Simulation summary

Q: What does r²SCAN+rVV10 give for anti-Ruddlesden-Popper Ca4P2O?
A: The calculated band gap is 1.6 eV.

Task: estimate the revPBE result for NbAlB4 [Pmmm, #47].
Answer: calculated band gap 0.0 eV

When P (orthorhombic black phosphorus (A17), Cmce) at ambient pressure is measured, the band gap is 0.35 eV.
Q: What does vdW-DF-C09 give for P [Cmce, #64] (at 2 GPa)?
A: The calculated band gap is 0.0 eV.

Task: estimate the HSE06@PBE result for Ga3NSe3 [P-62m, #189].
Answer: calculated band gap 2.0 eV

Q: What does LDA give for ZrGeO4 [P-4m2, #115]?
A: The calculated band gap is 1.2 eV.

Task: estimate the WC result for CuGaCd [Pmmm, #47] (-2.25% biaxial strain in the (001) plane, other dimensions held).
Answer: calculated band gap 0.0 eV

Task: estimate the HSE06@PBE result for MgCdZn2O4 [P3m1, #156] (+1.5% biaxial strain in the (0001) plane).
Answer: calculated band gap 1.9 eV

Q: What does r²SCAN give for Ba2HfRuO6 [Fm-3m, #225] (-0.75% uniaxial strain along [001])?
A: The calculated band gap is 0.0 eV.

Task: estimate the LDA result for Hf2N2O [P-1, #2].
Answer: calculated band gap 1.9 eV

As measured, Si0.5Ge0.5 (alloy, amorphous) has an optical gap of 1.45 eV (film, hydrogenated a-Si,Ge:H, about 50 at.% Ge, glow discharge, Tauc plot).
Task: estimate the GFN1-xTB (tight binding) result for ordered Si0.5Ge0.5 [R-3m, #166] (+1% uniaxial strain along [11-20]) (remark: doubtful: the gap is so narrow that the bands may be crossed or inverted).
Answer: calculated band gap 0.1 eV

Task: estimate the rVV10 result for ZrTa3Si4 [Pmm2, #25] (at 12 GPa).
Answer: calculated band gap 0.0 eV

When unstrained BaZrS3 (distorted perovskite, Pnma) is measured, the band gap is 1.83 eV (powder, diffuse reflectance and transmittance).
Q: What does GLLB-SC give for perovskite BaZrS3 [Pnma, #62] (+3% biaxial strain in the (010) plane, other dimensions held)?
A: The calculated band gap is 2.4 eV.

Task: estimate the WC result for SrPbHf2O6 [Pmm2, #25].
Answer: calculated band gap 3.4 eV

Task: estimate the PBE0@PBE result for ordered SnS1.5Se0.5 [P3m1, #156] (+1% biaxial strain in the (0001) plane).
Answer: calculated band gap 2.1 eV

Q: What does WC give for CoAg [R-3m] (spins alternating (11-20) planes)?
A: The calculated band gap is 0.0 eV.

Experiment gives FeSi (P213) a band gap of 0.06 eV (ε, B20).
Q: What does PBE give for epsilon-FeSi [P2_13, #198]?
A: The calculated band gap is 0.2 eV.

In experiments on Ba2BiNbO6 (double perovskite, R-3), the band gap is 2.8 eV (film, 300 K, UV-vis-NIR absorption).
Q: What does HSE03 give for Ba2BiNbO6 [P4/mmm, #123] (at 7.5 GPa)?
A: The calculated band gap is 0.0 eV.

Task: estimate the HSEsol result for Tl2MgZnH6 [Fm-3m, #225] (+0.8% biaxial strain in the (110) plane) (remark: doubtful: the step to a band edge, which was taken from another method's bands, may not hold here).
Answer: calculated band gap 1.4 eV

Q: What does HSE06 give for AuInCl4 [C2/m, #12] (at 1 GPa)?
A: The calculated band gap is 2.2 eV.

Task: estimate the LDA result for CaPt5 [P6/mmm, #191].
Answer: calculated band gap 0.0 eV

In experiments on WS2 (P63/mmc), the band gap is 1.3 eV (2H, bulk).
Task: estimate the GW (G0W0 from PBE) result for 2H-WS2 [P6_3/mmc, #194].
Answer: calculated band gap 1.5 eV

Q: What does PBEsol give for CoNiTe2 [P-3m1] (+1% uniaxial strain along [0001])?
A: The calculated band gap is 0.0 eV.

Task: estimate the r²SCAN result for CoNi3 [R-3m, #166] (-1.5% uniaxial strain along [0001]).
Answer: calculated band gap 0.0 eV

Q: What does PBE0@PBE give for GeF2 [Pnma, #62] (+1.5% biaxial strain in the (010) plane)?
A: The calculated band gap is 6.0 eV.